crystal; symmetry; case; theory; remark; result; experimental value
trigonal Cd4S3Te; P3m1, No. 156; antimony dopant on a sulfur site (Sb_{S}) (site 2 of 3), sublattice concentration 1/12; WC; doubtful: it includes the strain energy of another functional's geometry; substitution energy 2.26 eV; -
tetragonal La2O2Te; I4/mmm, No. 139; -; SevenNet-0 (machine-learned potential); -; cell volume per atom 22.6 Å³ per atom; volume 22.26 Å³/atom (diffraction)
sinoite (Si2N2O); -; carbon dopant on a nitrogen site (C_{N}), sublattice concentration 1/12; MACE-MPA-0 (machine-learned potential); -; substitution energy 2.81 eV; -
MgTiO3; -; neutral antisite magnesium on the titanium sublattice (Mg_{Ti}) in a sheet, 30-site supercell; r2SCAN+D3(BJ)-ATM; -; "total magnetization of the cell 2 μ_B; largest on-site spin moment 0.302 μ_B"; -
orthorhombic TiPdAlAs; Pmn21, No. 31; (100) facet, film 5.4 angstroms in thickness; PBE; doubtful; N(E) within ~0.2 eV of EF 0.380 states/eV per atom; -
β-Ga2Se3; -; -; r2SCAN+D3(BJ); -; computed min. direct gap 1.417 eV; band gap 1.98 eV (β, 300 K, electrical)
In6Te3SeS2; -; sheet; PBE; doubtful; EA 4.18 eV; -
trigonal MgHgSe2; P3m1, No. 156; (11-20) facet, film 6.4 angstroms in thickness; GLLB-SC; -; computed band gap 3.15 eV; -
CdI2-type TiTe2; -; 2D sheet, layer count 2; PBE+D3(BJ); -; WF 4.82 eV; TiTe2 (1T-CdI2 type, P-3m1): work function 5.5 eV ((001) face, very-low-energy electron diffraction)
tetragonal NbRuCoAl; P4mm, No. 99; (110) facet, film 4.3 angstroms in thickness; PBE; -; WF 4.66 eV; -
rutile IrO2; -; chromium dopant on an iridium site (Cr_{Ir}), sublattice concentration 1/8; PBEsol; doubtful; substitution energy -3.26 eV; -
orthorhombic K2TiWO6; Amm2, No. 38; chlorine dopant on an oxygen site (Cl_{O}) (next to 1 W), sublattice concentration 1/18; r²SCAN; doubtful: it includes the strain energy of another functional's geometry; substitution energy 2.07 eV; -
rhombohedral SnGeSi3; R3m, No. 160; antimony dopant on a tin site (Sb_{Sn}) (site 2 of 2), sublattice concentration 1/6; PBEsol; doubtful: it relaxed to a cell whose proportions differ from the given one's by over 8%; substitution energy 0.55 eV; -
ScGaAl2O6; R3; neutral O vacancy (site 1 of 2), 40-atom cell; HSE06; -; computed electronic gap between occupied and empty levels 3.272 eV; -
monoclinic GaAl5P2As4; Cm, No. 8; neutral aluminum vacancy (V_{Al}) (site 2 of 3), 36-atom cell, μi = μi(pure element); r²SCAN; doubtful: it includes the strain energy of another functional's geometry; formation energy E_f 5.08 eV; -
Hf4CN2; I-4m2; Sn substituting for Hf (4-fold site), 1 in 20; PBE; -; N(E) within ~0.4 eV of EF 0.444 states/eV per atom; -
Ga2AlAs3; Cm; -; PBE+D3(BJ); -; computed min. direct gap 0.888 eV; -
tetragonal GaAl4P5; I-4, No. 82; -; PBE; -; hole eff. mass (directional harmonic avg.) 0.326 m₀; -
trigonal MgGeN2; P3m1, No. 156; (11-20) facet, film 8.0 angstroms in thickness; HSE06@PBE; -; computed min. direct gap 2.055 eV; MgGeN2 (Pna21): band gap 4.28 eV (film, optical transmittance)
orthorhombic Ga3PAs2; Imm2, No. 44; (100) facet, film 3.9 angstroms in thickness; GLLB-SC; -; computed min. direct gap 2.810 eV; -
IrCoCu2Al4; Cmm2; Ni substituting for Co, 1 in 4; PBE; -; "a-axis length 5.099 Å; cell length b 8.014 Å; c-axis lattice parameter 5.158 Å; average distance from the dopant site to its 14 nearest neighbors 2.761 Å; atomic volume change ΔΩ/Ω0 0.389 %"; -
tetragonal Ti2CN; P4/mmm, No. 123; (110) facet, film 4.3 angstroms in thickness; SevenNet-0 (machine-learned potential); -; γ_surf 1.64 J m⁻²; -
tetragonal SnF4; I4/mmm, No. 139; 2D sheet, 1-layer-thick film; r2SCAN+D3(BJ); -; EA 6.27 eV; -
tetragonal CuSnO2; P4mm, No. 99; -; rev-vdW-DF2; -; cell volume per atom 16.0 Å³ per atom; -
rock-salt NaCl; Fm-3m; (110) surface, 11.9 Å film; PBEsol; -; γ_surf 0.35 J m⁻²; NaCl (Fm-3m): surface energy 0.3 J/m² (in air, splitting)
BiTaS4; Cm; sheet, 2 layers; PBE; doubtful: the cells may differ in a second way, such as a distortion that only some of them made, so their differences needn't come from the stated change; WF 6.17 eV; -
tetragonal NiCu2; I4/mmm, No. 139; neutral antisite nickel on the copper sublattice (Ni_{Cu}), Cu-rich limit, 27-atom supercell; PBE; -; formation energy E_f -0.01 eV; -
monoclinic CoNiCu; C2/m, No. 12; -; EAM (force field); -; bulk modulus B0 155 GPa; -
monoclinic Ta2Br5Cl3; Cm, No. 8; neutral interstitial lithium atom (Li_{i}), 30-atom cell, μi = μi(pure element); PBE+D3(BJ); -; formation energy E_f -1.86 eV; -
Ta5NbN6; P-62m; (10-10) surface, 13.5 Å film; MACE-MPA-0 (machine-learned potential); -; γ_surf 2.36 J m⁻²; -
monoclinic SrHfCd4Sb4; P2/m, No. 10; -; MACE-MPA-0 (machine-learned potential); doubtful: it relaxed to a cell whose proportions differ from the given one's by over 8%; ΔHf -0.24 eV per atom; -
SnCrTe3; -; 2D sheet; HSE06; -; net magnetization 0.60 μB/atom; -